According to r²SCAN+D3, orthorhombic Ba₂YInTe₅ (#36) has an atomic volume of 36.3 Å^3/atom. In experiments on Ba2YInTe5 (Cmc21), the volume is 35.49 Å³/atom (153 K, diffraction).